DFT results

crystal & space group & system & measured & method & remark & result \\
\hline
In4GaAl2P7 & R3m & at 2 GPa & - & GGA-PBE & - & V/N 23.7 Å³ per atom \\
Mg3Sn & Pm-3m & - & - & revPBE & - & density of electronic states g(E) within roughly 0.2 eV on either side of the Fermi level 0.412 states/eV per atom \\
HgZnTe2 & R3m & +1% biaxial strain in the (0001) plane & - & GGA-PBEsol & - & E_strained − E_unstrained 1.486 meV per atom; mean in-plane stress σ_∥ (positive = tensile) 0.797 GPa \\
LaTiO2S & P4/mmm & - & - & SevenNet-0 (machine-learned potential) & - & c44 25.28 GPa; polycrystalline Poisson's ratio ν (Hill average) 0.332; polycrystalline longitudinal sound velocity 6.276 km/s; S-wave velocity of the polycrystalline material 3.144 km/s; elastic Debye temperature θ_D 423.4 K \\
ZnSnPAs & Pmm2 & -1% uniaxial strain along [010] & - & rev-vdW-DF2 & - & V/N 24.7 Å³ per atom \\
Hg5Te3S2 & I4/mmm & - & - & GGA-PBEsol & - & calculated energy gap 0.00 eV \\
Zr4S5Se3 & - & sheet, +0.8% biaxial strain in its plane & - & GFN1-xTB (tight binding) & - & E_strained − E_unstrained 1.075 meV per atom; average in-plane stress (tensile positive) 0.502 N/m \\
V3Au & Pm-3n & on the lattice of V3Co & - & GGA-PBEsol & - & average distance from each atom to its closest neighbor 2.363 Å; ⟨d_NN⟩ (Au site, 12-fold coordination) 2.566 Å \\
Hf3ZrN4 & Imm2 & - & - & LDA & - & density of electronic states g(E) within roughly 0.2 eV on either side of the Fermi level 0.251 states/eV per atom \\
B2 FeRh & - & - & ordered moment 3.2 μB (CsCl type, for Fe, ferromagnetic phase, neutron diffraction) & GGA-PBE & - & density of electronic states g(E) within roughly 0.2 eV on either side of the Fermi level 1.032 states/eV per atom; mean carrier speed at the Fermi energy 2.979 10⁵ m/s; degree of spin polarisation around E_F -80.44 %; maximum spin magnetic moment on a single atom 3.163 μ_B \\
GaBAs2 & P-4m2 & - & - & PBEsol+SOC & - & effective mass of electrons 0.25 m_0 \\
W4Se3Te5 & Pm & - & - & optB88-vdW & - & calculated energy gap 0.00 eV \\
La5Sb3 & P63/mcm & - & formation enthalpy -853.7 kJ/mol (300 K, direct-reaction isoperibol calorimetry) & PBE+D3(BJ) & - & E_form -1.04 eV per atom \\
GeBiInTe4 & - & 2D sheet & - & GGA-PBEsol & without LO-TO splitting & top zone-centre optical mode 162 cm-1 \\
BiSbTe4 & P-6m2 & - & - & PBE+D3(BJ) & - & E_form 0.05 eV per atom \\
FeCoPdNi & Pmmm & - & - & r²SCAN & doubtful & mean carrier speed at the Fermi energy 5.167 10⁵ m/s \\